Calculated properties

Within DFT-PBEsol, TiMoN (P3m1, no. 156) is found to have a density of states within about 0.2 eV of the Fermi level of 0.398 states/eV per atom, a mean Fermi velocity of 4.988 10⁵ m/s, a shear modulus (Hill average) of 132.3 GPa, a Young's modulus (Hill average) of 336.4 GPa, an elastic constant C11 of 458.7 GPa and an elastic constant C12 of 107.9 GPa.
Within EAM (force field), Pt<sub>3</sub>NiAl<sub>4</sub> (R3, no. 146) is found to have a lowest optical phonon at the zone centre (negative if imaginary) of 51.95 cm⁻¹.
Within SCAN, Ru2Co4InAl (R-3m) is found to have a magnetic moment of 1.21 μB per atom.
Within HSEsol, KCuHgI<sub>4</sub> (P222, no. 16) is found to have a calculated smallest direct gap of 2.051 eV.
In the lab, Ni (Fm-3m) shows a volume of 10.94 Å³/atom (diffraction). Within BLYP, Ni (Fm-3m) is found to have a volume of 11.2 Å³ per atom.
Within WC, an isolated sheet of WS<sub>2</sub> is found to have an electron affinity of 3.80 eV.
Within MACE-MPA-0 (machine-learned potential), an isolated sheet of GeBi<sub>2</sub>S<sub>2</sub>Te<sub>2</sub> (biaxially strained in plane by +0.5%) is found to have an energy relative to the unstrained cell of 0.316 meV/atom and a mean in-plane stress, positive in tension of 0.450 N/m.
Within DFT (LDA), NbOS (Cmmm) (at 3 GPa) is found to have a density of states within about 0.2 eV of the Fermi level of 0.514 states/eV per atom.
Within DFT-PBE, SnHfGe<sub>2</sub> (R3m, no. 160) is found to have a volume of 29.6 Å³ per atom.
Within DFT-PBEsol, HfPtAl<sub>2</sub> (Pmc2<sub>1</sub>, no. 26) is found to have a density of states within about 0.2 eV of the Fermi level of 0.577 states/eV per atom.
TaTiRu<sub>2</sub>Co<sub>2</sub> (Imm2, no. 44) (biaxial ε<sub>∥</sub> = -4.5%, (010) plane) was studied in DFT-r2SCAN, where its longest distance from Ru to its first shell of neighbours equals 2.885 Å and its strain normal to the (010) plane equals 4.761 %.
Within HSE06@PBE, ordered Cd<sub>0.5</sub>Zn<sub>0.5</sub>S (R3m, no. 160) is found to have a calculated band gap of 2.37 eV.
Within DFT-PBEsol, Mg2PdAg (P4/mmm) (+3.6% biaxial strain in the (110) plane) is found to have a lowest optical phonon at the zone centre (negative if imaginary) of 81.19 cm⁻¹.
Within DFT-PBEsol, Hf2W3N5 (R-3m) (remark: doubtful) is found to have a density of states within about 0.2 eV of the Fermi level of 0.499 states/eV per atom.
Within DFT-PBE, WMo (Cmmm) is found to have a formation energy of 0.00 eV per atom.
CsRbSnFI<sub>5</sub> (Imm2, no. 44) was studied in RPBE (remark: doubtful: it includes the strain energy of another functional's geometry), where its formation energy equals -1.19 eV per atom.